## tetragonal Ag2ZnSiTe4 (space group I-4, #82)
PET-OMat-S (machine-learned potential) results
isotropic shear modulus μ (Hill approximation): 15.83 GPa
VRH Young's modulus: 42.10 GPa
C11: 56.60 GPa
C12: 35.14 GPa
C13: 34.61 GPa
C33: 50.30 GPa

## tetragonal YRh2B2C (space group I4/mmm, #139)
optB88-vdW results
lowest zone-centre optic mode frequency (negative when imaginary): 108.8 cm⁻¹

## tetragonal Sc-Nb-Fe compound ScNb4Fe5 (space group P4/mmm, #123)
PBEsol results
atomic volume: 14.0 Å³/atom

## Tl2O2ClBr (space group Pmm2)
MACE-MPA-0+D3(BJ) (machine-learned potential) results
isotropic shear modulus μ (Hill approximation): 13.11 GPa
VRH Young's modulus: 32.87 GPa
νH: 0.253

## TiNBr (space group R-3m), -0.75% biaxial strain in the (0001) plane
LDA results
hole effective mass mh* harmonically averaged over directions: 0.693 m_0
elastic strain energy: 1.418 meV/atom
average of the two in-plane principal stresses (tension taken as positive): -1.980 GPa

## tetragonal Cu-Pt-Ni compound Cu5PtNi2 (space group I4/mmm, #139)
r2SCAN results
bulk modulus: 192 GPa

## TiCr5Ga2 (space group P-4m2), +1.5% uniaxial strain along [100]
PBEsol results
DOS within ~0.2 eV of EF: 0.784 states/eV per atom
elastic strain energy: 2.487 meV/atom
uniaxial tensile stress (negative in compression): 4.381 GPa

## monoclinic SnSe (tin selenide) (space group P2_1/m, #11), -1% [100] uniaxial strain
vdW-DF-C09 results
CBM effective mass: 0.21 m_0

## MoAu2 (space group P6/mmm)
MACE-MPA-0 (machine-learned potential) results
isotropic shear modulus μ (Hill approximation): 50.58 GPa
VRH Young's modulus: 138.6 GPa
C11: 228.0 GPa
C12: 145.4 GPa
C13: 116.1 GPa
C33: 429.2 GPa

## Fe3C (space group R-3c), spins parallel
PBEsol+SOC results
DOS within ~0.2 eV of EF: 0.844 states/eV per atom
maximum local spin moment: 1.777 μ_B
largest single-atom μ_orb (magnitude): 0.046 μ_B

## triclinic C7H3ClN2O2 (space group P-1, #2), at p = 1.5 GPa
r2SCAN+D3(BJ) results
remark: doubtful
hole effective mass mh* harmonically averaged over directions: 3.388 m_0

## rhombohedral scandium indium selenide (ScInSe3) (space group R3m, #160)
vdW-DF results
atomic volume: 29.2 Å³/atom

## cubic lutetium lithium selenide (LuLi6Se8) (space group Fm-3m, #225)
BLYP results
DOS within ~0.4 eV of EF: 0.939 states/eV per atom

## tetragonal barium zirconium nitride (BaZrN2) (space group P4/nmm, #129)
DSH results
calculated E_gap: 2.35 eV
observed: band gap 1.97 eV (polycrystal, optical absorption edge)

## rhombohedral LuOF (lutetium oxyfluoride) (space group R-3m, #166)
HSE06 results
bulk modulus: 151 GPa

## Ruddlesden-Popper Sr2TiO4 (space group I4/mmm)
HSE06 results
calculated Eg (direct): 3.744 eV
hole effective mass mh* harmonically averaged over directions: 1.446 m_0